DFT results

Calculations on SrTi2B2O7 (R32) (-1.5% uniaxial strain along [11-20]) with LDA+U yield a largest atomic spin magnetic moment of 0.951 μB.

With PBE, we obtain for Ag3BrI2 (P-3m1) a lowest zone-center optical phonon frequency (negative if imaginary) of 12.10 cm-1.

With HSE06@PBE, we obtain for K2GaBO4 (F-43m) a calculated bandgap of 5.24 eV.

With PET-OMAD-S (machine-learned potential), we obtain for ordered Sn0.625Si0.375 (P3m1) (remark: without LO-TO splitting) a highest Γ-point phonon frequency of 357 cm-1.

With PBEsol, we obtain for AgCu4 (C2/m) a DOS within ~0.2 eV of E_F of 0.293 states/eV per atom.

With r²SCAN+D3(BJ), we obtain for gallium aluminum phosphide (Ga5AlP6) (P3m1) a m_e* of 0.33 m_0.

With PBEsol, we obtain for stannite Cu2CdSnTe4 a density of 6.111 g/cm3, a mean distance to the closest neighbouring atom of 2.618 Å, a unit-cell edge length a of 6.201 Å, a c-axis length of 12.28 Å and an average of the 4 shortest interatomic distances from the Te site of 2.682 Å. Experiment gives it a density of 6.127 g/cm³ (stannite, 300 K, X-ray) and a = 6.198, c = 12.256 Å (powder).

With MACE-MPA-0 (machine-learned potential), we obtain for HgAl2Te4 (I-4) a volume per atom of 34.1 A^3/atom.

Calculations on Na2V3S6Te (P-62m) (shear strain of +3.38% between the [0001] and [1-100] directions) with r2SCAN yield a mean distance to the closest neighbouring atom of 2.446 Å, a shortest bond length from Te to its first coordination sphere of 2.765 Å and a first-shell Te bond distance (max.) of 2.765 Å.

With PET-OMat-S (machine-learned potential), we obtain for Lu2CoTiO6 (Fm-3m) a volume per atom of 11.2 A^3/atom.

Calculations on intermetallic SrPdGa3 (Cmcm) (ε_[100] = +1%, uniaxial) with PBEsol yield a DOS within ~0.2 eV of E_F of 0.304 states/eV per atom, an E(ε) − E(0) of 0.601 meV/atom and an axial stress under uniaxial loading (tensile positive) of 0.863 GPa.

Calculations on Y2Al3B3N8 (Pm) (at the lattice parameters of In2Al3B3N8) with LAK yield a m_e* of 1.35 m_0.